According to PBEsol+D3(BJ), Ge substituting for P (site 3 of 8) in In2GaAlP4 [Pm] (1 in 16) (remark: doubtful) has a total magnetic moment per cell of 0.356 μB and a highest spin magnetic moment among all atomic sites of 0.110 μB.
According to optB88-vdW, CdSeSnTe [R3m, no. 160] has an electronic DOS in a window of about ±0.4 eV centered on the Fermi energy of 0.179 states/eV per atom.
At the DFT-LDA level, a (010) film of PtAg3 (about 8 Å thick ({110} on the underlying cubic axes), with Cd for the outermost Ag) shows an electron work function of 4.10 eV.
At the HISS level, a neutral Zn vacancy (site 3 of 7) in CdZn7O8 [P3m1] (48-atom cell) (remark: doubtful) shows a calculated largest gap near E_F of 1.838 eV and a total magnetic moment per cell of 2 μB.
According to DFT-LDA, a substitutional P impurity at the Te site (PTe) in Cd3HgSe2Te2 [Amm2, no. 38] (1 out of 8) (remark: doubtful: it includes the strain energy of another functional's geometry) has a substitution energy of 1.33 eV.
According to PET-OMat-S (machine-learned potential), CaPtZn2 [R3m] has a frequency of the lowest Γ-point optical mode (negative values denote imaginary frequencies) of 70.16 1/cm.
At the HSE06 hybrid DFT level, CdO4Zn3 [I-42m, no. 121] shows a formation enthalpy of -1.39 eV per atom.
At the DFT (PBEsol) level, CdGe4O2S12Sr4Zn [P-4, no. 81] shows a formation enthalpy of -1.28 eV per atom.
According to HSE06 hybrid DFT, the AsBaSc (101) surface [P4/nmm, no. 129] (15.9 Å slab) has a calculated E_g of 0.00 eV.
According to HSE06 hybrid DFT, Bi substituting for Si (next to 5 Si, 4 Ta and 1 W) in TaWSi4 [C2/m] (1 in 24) has a substitution energy of 3.32 eV.
According to r2SCAN meta-GGA, a (110) surface slab of CuGd (thickness ~12 Å, Ag replacing the outermost Cu atoms) has an electron work function of 3.28 eV.
According to PBE0, a substitutional O impurity at the S site (OS) (site 1 of 3) in wurtz-stannite Ag2CdS4Si (1 out of 16) has a calculated largest gap near E_F of 2.679 eV and a calculated occupied-unoccupied gap of 2.679 eV. Experimentally, undoped Ag2CdS4Si (Pmn21) has a band gap of 2.56 eV (powder, diffuse reflectance).